CsLaO$_2$ (No. 194) was studied in r²SCAN, where its low-frequency dielectric constant equals 20.
CsSH (No. 87) was studied in the Bethe-Salpeter equation (on r2SCAN's bands), where its E$_b$^BSE (lowest singlet exciton) equals 0.696 eV, its splitting between the lowest singlet and the lowest bright exciton equals 139 meV, its splitting between the lowest singlet and the first non-dark singlet equals 0.000 meV, its total oscillator strength of the first bright excitonic transition equals 0.53 per nm³ and its first bright exciton's oscillator strength in its most strongly absorbed polarisation equals 0.8 per nm³.
Within r²SCAN, Tl2TeO3 (P21/c) is found to have an atomic volume of 21 A^3/atom. In experiments on Tl2TeO3 (Pban), the volume is 20.07 Å³/atom (diffraction).
Within PBE, Na2AuC6 (P-3m1) is found to have a magnetic moment per atom of 0.0 μB/atom.